Computed values

## WSiC2 (R3m)
DFT-PBEsol results
density ρ: 8.490 g/cc
average distance from each atom to its closest neighbor: 1.927 Å
lattice constant a: 3.088 Å
cell parameter along the c axis: 16.76 Å
average distance from the W site to its 4 nearest neighbors: 2.049 Å

## Co2Cr2Nb2O9 (Cc)
PBE+U results
calculated band gap on the k-point mesh, which may exceed the true gap (0 if below 0.1 eV): 0.99 eV

## CdCl2 (R-3m), +0.75% biaxial strain in the (0001) plane
DFT-HSE06 results
calculated band-gap energy: 4.5 eV
measured: unstrained CdCl2 (R-3m): band gap 6.4 eV (single crystal, near-normal-incidence reflectance)

## CdSe (cadmium selenide), two-dimensional structure
DFT (LDA) results
remark: doubtful
ionisation energy: 6.3 eV

## WSe$_2$ (tungsten diselenide), two-dimensional structure
DFT-PBEsol results
ionisation energy: 5.1 eV

## Ga$_2$BAsSb$_2$ (Imm2)
DFT-PBE results
mean atomic volume: 24 Å^3/atom

## RuCo$_2$PdSi$_8$ (Pmmm), at a pressure of 12 GPa
DFT-r2SCAN results
mean atomic volume: 13 Å^3/atom

## YPt2CdP (P4/nmm)
DFT-PBEsol results
mean atomic volume: 19 Å^3/atom

## MgTa$_2$O$_6$ (magnesium tantalate) (P4$_2$/mnm)
DFT-PBEsol results
calculated E$_g$^dir: 2.921 eV
measured: optical gap 4.28 eV (at an unstated temperature, from the absorption edge in transmission, on a single crystal)

## PbHgSSe (R3m)
PET-OMAD-S (machine-learned potential) results
elastic stiffness constant C$_{11}$: 48.08 GPa
elastic stiffness constant C$_{12}$: 35.79 GPa
elastic stiffness constant C$_{13}$: 24.82 GPa
elastic stiffness constant C$_{33}$: 51.18 GPa
elastic stiffness constant C$_{44}$: -17.29 GPa

## SnSe$_2$ (tin(IV) selenide), two-dimensional structure, in-plane ε$_{xx}$ = ε$_{yy}$ = +6%
DFT-r2SCAN results
m$_e$*: 0.38 m_0

## ordered Cd$_{0.5}$Hg$_{0.5}$S$_{0.5}$Te$_{0.5}$ (P3m1), (0001)-plane biaxial strain: -1%
DFT-PBEsol results
lattice constant a: 4.330 Å
cell parameter along the c axis: 7.230 Å
density ρ: 6.687 g/cc
average distance from each atom to its closest neighbor: 2.598 Å
shortest S nearest-neighbour distance: 2.512 Å
maximum distance from S to its first-shell neighbors: 2.612 Å